crystal; symmetry; system; experiment; theory; remark; result
Al₃Cu₂Co₂; C2/m; -; -; MS1; -; density of states within about 0.2 eV of the Fermi energy 0.473 states/eV per atom
Sc₃In₃WO₁₂; R3; -; -; DFT (LDA); -; calculated VBM–CBM gap 3.0 eV
Xe; P6₃/mmc; -; -; rVV10; without LO-TO splitting; maximum zone-center phonon frequency (no LO-TO splitting) 55 cm^-1
Rb₂PdPtO₄; C2; C2 order; -; SevenNet-0 (machine-learned potential); -; K0 30 GPa
W₅As₄; I4/m; on the lattice of W5P4; -; DFT-PBEsol; -; density of states within about 0.2 eV of the Fermi energy 0.374 states/eV per atom
NbPt₃; P2₁/m; -2.4% biaxial strain in the (010) plane; -; PET-OMat-S (machine-learned potential); -; "strain energy per atom 24.90 meV/atom; mean in-plane stress σ∥ (positive = tensile) -10.37 GPa"
C₁₆H₂₂Br₆F₂As₂Sn; P-1; -; -; HSE06+D3(BJ); -; "calculated smallest valence-to-conduction band gap at the same k-point 3.058 eV; harmonic average of the effective mass of holes over crystal directions 4.018 mₑ; Hill shear modulus 3.45 GPa; Hill-averaged Young's modulus 9.19 GPa; ν_VRH 0.331"
V2Se3; C2/m; -; -; r²SCAN+D3(BJ); -; "a 13.01 Å; length of lattice vector b 3.196 Å; cell parameter along the c axis 11.35 Å; crystal density 5.808 g/cc; average nearest-neighbor distance 2.456 Å; conventional unit cell angle β 124.8 deg"
Te2BiAsCl2; Cm; -; -; HSE06+D3(BJ); -; atomic volume 28 Å³/atom
Zr₂Ni₇; C2/m; -; volume 12.76 Å³/atom (diffraction); EAM (force field); -; atomic volume 12 Å³/atom
CrAu2; I4/mmm; +2.4% uniaxial strain along [001], other dimensions held; -; DFT-HSE06; -; calculated VBM–CBM gap 0.0 eV
Sn₂Si₄C₃Ge₃; Pmm2; -; -; DFT-PBEsol; -; density of states within about 0.4 eV of the Fermi energy 0.075 states/eV per atom
cubic ReO₃; -; -; bulk modulus 200 GPa (isothermal, linear PV fit); PET-MAD-S 1.6 (machine-learned potential); -; K0 255 GPa
Pd₂Co₃Pt₂Ni; I-4m2; -; -; EAM (force field); -; atomic volume 13 Å³/atom
Ti₂WAl₂; C2/m; at 15 GPa; -; BEEF-vdW; -; atomic volume 15 Å³/atom
IrGe₄; P3₁21; -; -; N12; -; density of states within about 0.4 eV of the Fermi energy 0.248 states/eV per atom
LiAlSe₂; R3m; -; -; vdW-DF-cx; -; enthalpy of formation -1.0 eV/atom
H2CoO2; -; sheet, spins parallel; -; mBEEF; -; "density of states within about 0.4 eV of the Fermi energy 0.569 states/eV per atom; spin polarization near EF -99.85 %; largest local magnetic moment (spin contribution) 2.702 μB"
Ag4SiGeS6; Cm; -; -; TPSS; -; harmonic average of the effective mass of holes over crystal directions 1.005 mₑ
Zr₅Tl; Cmmm; -; -; OFR2; -; calculated VBM–CBM gap 0.0 eV
zinc-blende AlP; -; -; -; AM05; -; me* 0.32 mₑ
NaLiRaSnSe₄; I-4; -2.4% biaxial strain in the (001) plane; -; DFT-r2SCAN; -; "median optical transition energy 5.827 eV; strain energy per atom 6.955 meV/atom; mean in-plane stress σ∥ (positive = tensile) -1.603 GPa"
ordered In₀.₇₅Ga₀.₂₅P; R-3m; at 1.5 GPa; -; AM05; doubtful; density of states within about 0.2 eV of the Fermi energy 0.482 states/eV per atom
InAl₅N₆; P3m1; -2% biaxial strain in the (0001) plane; -; HSE06@PBE; -; calculated smallest valence-to-conduction band gap at the same k-point 2.432 eV